| formula | symmetry | method | result | measured |
|---|---|---|---|---|
| orthorhombic RbAsSeS5 | Pmn2_1 | r²SCAN+rVV10 | computed direct band gap 2.09 eV | - |
| Ge6Si6PoS23 | P1 | r²SCANh | computed direct band gap 2.56 eV; computed SOC-corrected band gap 2.46 eV; decomposition energy (negative if stable) 30 meV per atom | - |
| orthorhombic Ca2LaMg2Ge2O8(AsO4) | Ibca | HSE06 | computed direct band gap 4.98 eV | - |
| hexagonal V2O5 | P6_3/m | HSE06 | computed direct band gap 3.87 eV | V2O5 (Pmmn): smallest direct gap = 2.3 eV (powder, diffuse reflectance) |